Compound & Space group & Case & Theory & Remark & Result & experiment \\
\hline
Hf2InN & R3m & - & optB88-vdW & - & electronic DOS in a window of about ±0.2 eV centered on the Fermi energy 0.363 states/eV per atom; Fermi velocity averaged over the Fermi surface 4.866 10⁵ m/s; energy relative to the P63/mmc phase 12.06 meV/atom & - \\
SnSi5 & P3m1 & - & MN15 & - & calculated band-gap energy 1.71 eV & - \\
HfNi2Si2 & I4/mmm & +2% uniaxial strain along [001], other dimensions held & revTPSS & - & electronic DOS in a window of about ±0.2 eV centered on the Fermi energy 0.567 states/eV per atom; strain energy per atom 4.618 meV/atom; uniaxial tensile stress (negative in compression) 5.761 GPa & - \\
Mg3CdSe4 & P-4m2 & - & PBEsol+SOC & without LO-TO splitting & top zone-centre optical mode 318 cm^-1 & - \\
Mo2SSe2Te & Pm & under biaxial strain of -2% in the (001) plane & SevenNet-l3i5+D3(BJ) (machine-learned potential) & - & volume per atom 19.8 A^3/atom & - \\
Ca3PtO4 & I4/mmm & - & r²SCAN & - & volume per atom 13.6 A^3/atom & - \\
Sn3S2Se2Te2 & P3m1 & at the lattice parameters of Pt3S2Se2Te2 & r²SCAN+D3(BJ) & - & electronic DOS in a window of about ±0.2 eV centered on the Fermi energy 0.211 states/eV per atom & - \\
Pt3Sn & P63/mmc & at the lattice parameters of Ni3Sn & HSE & doubtful & electronic DOS in a window of about ±0.2 eV centered on the Fermi energy 0.227 states/eV per atom & - \\
CaScRh2 & P4/mmm & - & PET-OMat-S (machine-learned potential) & - & stiffness matrix element C44 36.27 GPa; ν (Hill average) 0.314; longitudinal sound velocity v_l (polycrystalline) 4.593 km/s; transverse elastic wave velocity in the polycrystal 2.390 km/s; Debye temperature Θ_D from the average sound velocity 301.5 K & - \\
Mg3ZnO4 & Pmmm & pressure: 4 GPa & HSE06+BSE & - & index of refraction n at a wavelength of 589 nm accounting for electron-hole attraction 1.901 & - \\
RbLi2InBr6 & R-3 & - & r²SCAN & - & enthalpy of formation -1.63 eV atom⁻¹ & - \\
MgCu2SnTe3Se & Cm & - & HSE & - & volume per atom 28.6 A^3/atom & - \\
Zn2Si & Fm-3m & under biaxial strain of -2% in the (001) plane & HSE12s & - & calculated band-gap energy 0.00 eV & - \\
Ag2Cu2TiTe4 & I-42m & under biaxial strain of -0.75% in the (001) plane & r²SCAN & - & strain energy per atom 0.578 meV/atom; average in-plane stress (σ_xx + σ_yy)/2 (tensile > 0) -0.479 GPa & - \\
Be & P63/mmc & +5.4% shear strain between [0001] and [11-20] & revTPSS & - & electronic DOS in a window of about ±0.2 eV centered on the Fermi energy 0.070 states/eV per atom; ħω_p (directional average) 5.814 eV; orientationally averaged ρλ figure of merit 18.54 10⁻¹⁶ Ω m²; strain energy per atom 12.48 meV/atom; shear stress τ 9.290 GPa & - \\
KCl2 & I4/mmm & - & r²SCAN & - & lowest optical phonon frequency at Γ (imaginary shown as negative) 36.54 cm^-1 & - \\
TlCoCl3 & P63/mmc & -0.8% biaxial strain in the (10-10) plane & r²SCAN & doubtful: the cells may be in different spin or electronic states, so their differences needn't come from the stated change & lowest optical phonon frequency at Γ (imaginary shown as negative) -293.3 cm^-1 & - \\
barium indate (Ba2In2O5) & Ima2 & under biaxial strain of -1% in the (001) plane & MACE-MPA-0 (machine-learned potential) & - & volume per atom 17.6 A^3/atom & unstrained Ba2In2O5 (Ima2): volume = 16.97 Å³/atom (diffraction) \\
MgGeN2O8 & C2/m & - & WC & doubtful & direction-averaged hole mass m_h (harmonic mean) 1.896 m₀ & - \\
manganese monoxide (MnO) & Cmc21 & - & LDA & - & maximum spin magnetic moment on a single atom 4.358 Bohr magnetons & MnO (Fm-3m): ordered moment = 5 μB (for Mn, neutron diffraction) \\
zinc blende boron nitride & - & under biaxial strain of -0.5% in the (111) plane & HSE & - & calculated direct gap E_g,dir 10.55 eV & BN (hexagonal (layered), P63/mmc): smallest direct gap = 6.42 eV (film, 300 K, photocurrent excitation spectroscopy) \\
CsRbTe & P4/nmm & under biaxial strain of -1.5% in the (001) plane & PBEsol+D3(BJ)-ATM & - & strain energy per atom 1.443 meV/atom; average in-plane stress (σ_xx + σ_yy)/2 (tensile > 0) -0.309 GPa & - \\
Sc3RhGa2 & P4/mmm & - & PET-OMat-S (machine-learned potential) & doubtful: it relaxed to a cell whose proportions differ from the given one's by over 8%; without LO-TO splitting & top zone-centre optical mode 268 cm^-1 & - \\
Ag2CdSnSe4 & I-42m & - & MS1 & - & calculated band-gap energy 0.00 eV & - \\
ZnCu3O4 & Pmm2 & - & r²SCAN+rVV10 & without LO-TO splitting & top zone-centre optical mode 554 cm^-1 & - \\
Cs2Y2CaMgSe6 & Amm2 & - & LDA & doubtful: it includes the strain energy of another functional's geometry & enthalpy of formation -1.72 eV atom⁻¹ & - \\
ScAl5N6 & P31m & - & HSE06+BSE & - & lowest direct exciton binding energy 0.408 eV; photon energy of the first optically allowed exciton resonance 4.807 eV; index of refraction n at a wavelength of 589 nm accounting for electron-hole attraction 2.273 & - \\
TaPt & Cmcm & under biaxial strain of -3% in the (010) plane & r²SCAN+SOC & - & electronic DOS in a window of about ±0.2 eV centered on the Fermi energy 0.856 states/eV per atom; Fermi velocity averaged over the Fermi surface 3.775 10⁵ m/s; average in-plane stress (σ_xx + σ_yy)/2 (tensile > 0) -12.77 GPa & - \\
Zr3SeS & Cmcm & - & rVV10 & - & K_0 70 GPa & - \\
Ba2HgO2Br2 & C2/m & - & GGA-PBEsol & - & calculated band-gap energy 3.43 eV & - \\
NaCuC2 & P4/mmm & under biaxial strain of -2% in the (110) plane & r²SCAN & - & lowest optical phonon frequency at Γ (imaginary shown as negative) 99.67 cm^-1 & - \\
strontium telluride (SrTe) & P63/mmc & pressure: 6 GPa & HSE & - & lowest optical phonon frequency at Γ (imaginary shown as negative) 97.25 cm^-1 & - \\